Compound & Symmetry & Theory & Remark & Result & measured \\
\hline
OsAl & Pm-3m, no. 221 & PBEsol on rescaled r2SCAN geometries & - & formation energy from the elements -0.37 eV per atom & formation enthalpy = -77 kJ/mol, or -0.399 eV/atom (powder, direct synthesis calorimetry) \\
V7Al45 & C2/m, no. 12 & RPBE//rev-vdW-DF2 & - & formation energy from the elements -0.15 eV per atom & - \\
V6Si5 & Ibam, no. 72 & rev-vdW-DF2 & - & formation energy from the elements -0.51 eV per atom & formation enthalpy = -557 kJ/mol (give or take 0.021) \\
B13N2 & R-3m & r2SCAN+rVV10//rev-vdW-DF2 & not checked against measurements; has imaginary modes & formation energy from the elements (from α-boron and N₂ gas) -0.24 eV per atom & - \\
TiCl2 & R3m & optB88-vdW//rev-vdW-DF2 & not checked against measurements & formation energy from the elements -1.79 eV per atom & TiCl2 (P-3m1): formation enthalpy = -513.8 kJ/mol (298 K) \\
Sc2C3 & I-43d, no. 220 & RPBE//rev-vdW-DF2 & not checked against measurements; has imaginary modes & formation energy from the elements -0.25 eV per atom & - \\
Hf3Si2 & P4/mbm, no. 127 & RPBE//rev-vdW-DF2 & - & formation energy from the elements -0.77 eV per atom & - \\
WC & P-6m2 & RPBE on rescaled r2SCAN geometries & - & formation energy from the elements -0.19 eV per atom & formation enthalpy = -41 kJ/mol (simple hexagonal metal sublattice, 298 K) \\
orthorhombic PtSi & - & rev-vdW-DF2 & - & formation energy from the elements -0.64 eV per atom & formation enthalpy = -120 kJ/mol, or -0.62 eV/atom (298.15 K) \\
hexagonal VB2 & - & r2SCAN+rVV10//rev-vdW-DF2 & not checked against measurements & formation energy from the elements -0.79 eV per atom & formation enthalpy = -48.7 kcal/mol, or -0.704 eV/atom (298 K) \\
tetragonal PdO & P42/mmc, no. 131 & rev-vdW-DF2 & not checked against measurements; counts from a falsely ferromagnetic state of an element & formation energy from the elements -0.56 eV per atom & formation enthalpy = -27.6 kcal/mol (298 K) \\
A15 Nb3Al & - & RPBE//rev-vdW-DF2 & - & formation energy from the elements -0.19 eV per atom & formation enthalpy = -77 kJ/mol, or -0.2 eV/atom (powder, 298 K, Knudsen effusion vapour pressure) \\